Task: estimate the GFN1-xTB (tight binding) result for SiC in R-3m.
Answer: volume 12 Å³ per atom
Measurements on SiC (R3m) find a volume of 10.36 Å³/atom (diffraction).

Q: What does r²SCAN give for BiP3Se2Te4 in Imm2 (at 2 GPa)?
A: The volume is 25 Å³ per atom.

Task: estimate the GGA-PBEsol result for AlIn4BN6 in P3m1, no. 156 (at 16 GPa).
Answer: volume 12 Å³ per atom

Task: estimate the SevenNet-0 (machine-learned potential) result for ordered Sn0.875Si0.125 in P3m1, no. 156.
Answer: volume 34 Å³ per atom